Calculated properties

crystal & space group & case & method & remark & result & experimental value \\
\hline
tellurium (Te) & Pm-3m, cubic & -2.4% biaxial strain in the (001) plane & GGA-PBEsol & - & theoretical VBM–CBM gap 0.00 eV & unstrained Te (P3121): band gap = 0.33 eV (0 K) \\
TlCrV2O8 & P21/m & - & PBE+U & - & formation enthalpy -2.01 eV per atom & - \\
In2GeSiO7 & Cm, monoclinic & -1% biaxial strain in the (001) plane & GGA-PBEsol & - & theoretical minimum vertical band gap 2.673 eV & - \\
SnGe & P63mc & -1.2% uniaxial strain along [0001] & DFT-LDA & - & lowest zone-centre optic mode frequency (negative when imaginary) 39.04 cm-1 & - \\
Mo3Se5S & - & 2D slab & DFT-LDA & doubtful: it includes the strain energy of another functional's geometry & formation enthalpy -0.73 eV per atom & - \\
MgZnGe2O6 & R3, rhombohedral & - & SevenNet-l3i5 (machine-learned potential) & without LO-TO splitting & highest Γ-point phonon frequency 658 cm-1 & - \\
V2Si3C3Sn2 & P3m1 & - & rev-vdW-DF2 & - & volumetric mass density 5.089 g/cm3; mean distance to the closest neighbouring atom 2.088 Å; lattice constant a 3.141 Å; lattice parameter c 17.55 Å; first-shell ⟨d⟩ at the V site 2.569 Å & - \\
lithium hydrosulfide (LiHS) & Pmc21, orthorhombic & - & PBE+D3(BJ) & - & harmonic average of the effective mass of holes over crystal directions 0.936 m_0 & - \\
vanadium disulfide (VS2) & - & 2D slab & GGA-PBE & - & workfunction 5.49 eV & - \\
Ge3BiGaTe6 & R3m, rhombohedral & -2.4% biaxial strain in the (0001) plane & rev-vdW-DF2 & - & strain energy 7.164 meV per atom; mean in-plane normal stress in the tension-positive convention -1.638 GPa & - \\
barium ruthenate (BaRuO3) & Cmmm, orthorhombic & on the lattice of SrRuO3 & HSEsol & - & magnetic moment 0.40 μB per atom & unstrained BaRuO3 (3C cubic perovskite, Pm-3m): saturation moment per atom = 0.16 μB \\
BaTiTe3 & P63/mmc, hexagonal & +2% biaxial strain in the (0001) plane, other dimensions held & PET-MAD-S 1.6 (machine-learned potential) & - & strain energy 6.348 meV per atom; mean in-plane normal stress in the tension-positive convention 1.502 GPa & - \\
PbSnSTe & P4/mmm, tetragonal & at 2 GPa & GGA-PBE & - & atomic volume 29.4 Å³ per atom & - \\
ordered Hf0.75Ti0.25O2 & I-42m, tetragonal & - & GW (G0W0 from PBE) & - & theoretical VBM–CBM gap 5.35 eV & - \\
InSbTe3 & Cm, monoclinic & at 0.5 GPa & GGA-PBEsol & - & first-shell In bond distance (max.) 2.855 Å; (V − V0)/V0 -3.150 % & - \\
AlCu & P4/mmm & +2.25% biaxial strain in the (001) plane & PBE+D3 & doubtful & strain energy 4.270 meV per atom; mean in-plane normal stress in the tension-positive convention 2.604 GPa & - \\
O3-type NaCrS2 & R-3m & -3% biaxial strain in the (0001) plane, other dimensions held & MACE-MPA-0 (machine-learned potential) & without LO-TO splitting & highest Γ-point phonon frequency 318 cm-1 & - \\
ordered Cd0.2Zn0.8S & R3m, rhombohedral & - & r²SCAN & doubtful: it includes the strain energy of another functional's geometry & formation enthalpy -0.92 eV per atom & - \\
ordered Si0.5Ge2.5N4 & Pm, monoclinic & +1.6% biaxial strain in the (001) plane, other dimensions held & RPBE & doubtful & harmonic average of the effective mass of holes over crystal directions 1.655 m_0 & - \\
Sr2ZrTiO6 & I4/m, tetragonal & +3% biaxial strain in the (110) plane & GGA-PBEsol & doubtful: the result may have an error that comes from the set-up or the analysis & electron effective mass 0.82 m_0 & - \\
aluminum monoxycarbide (Al2CO) & R3m, rhombohedral & - & rSCAN & doubtful: it includes the strain energy of another functional's geometry & formation enthalpy -1.30 eV per atom & - \\
MnGeO4 & Cmmm, orthorhombic & - & mBJ & not the ground state & theoretical VBM–CBM gap 1.37 eV & - \\
B1 gadolinium nitride & - & +1% biaxial strain in the (110) plane & GGA-PBE & - & magnetic moment 3.50 μB per atom & unstrained GdN (Fm-3m): saturation moment per atom = 3.3 μB (0 K) \\
ordered Sn0.5Si0.5O2 & Pmmm, orthorhombic & - & GLLB-SC & - & theoretical VBM–CBM gap 4.16 eV & - \\
Ba3Zr2S7 & I4/mmm & -0.8% biaxial strain in the (001) plane & GGA-PBE & - & electron effective mass 0.25 m_0 & - \\
chromium disulfide (CrS2) & Fd-3m, cubic & - & DFT-LDA & - & near-Fermi-level density of states (DOS, window half-width ≈ 0.4 eV) 0.675 states/eV per atom; DOS spin polarization near EF 77.28 %; maximum site-projected spin moment 2.441 μ_B & - \\
BaSrTiSnO6 & F-43m, cubic & - & GGA-PBEsol & - & lowest zone-centre optic mode frequency (negative when imaginary) -65.21 cm-1; average electronic part of the relative permittivity 5.133 & - \\
InAuS & Cmme & - & GGA-PBE & doubtful: it relaxed to a cell whose proportions differ from the given one's by over 8% & atomic volume 31.4 Å³ per atom & - \\
WSTe & P-6m2, hexagonal & -1.2% biaxial strain in the (0001) plane & PET-MAD-S 1.6+D3(BJ) (machine-learned potential) & - & atomic volume 20.8 Å³ per atom & - \\
VNiP & F-43m, cubic & +2.4% shear strain between [001] and [110] & SevenNet-l3i5 (machine-learned potential) & - & strain energy -0.271 meV per atom; shearing stress -0.275 GPa & - \\
beta-lithium arsenate & - & +0.5% biaxial strain in the (001) plane & r2SCAN+D4 & - & harmonic average of the effective mass of holes over crystal directions 2.977 m_0 & - \\
rutile-type silica & - & - & non-SCC DFTB (tight binding) & - & atomic volume 7.5 Å³ per atom & volume = 7.75 Å³/atom (diffraction) \\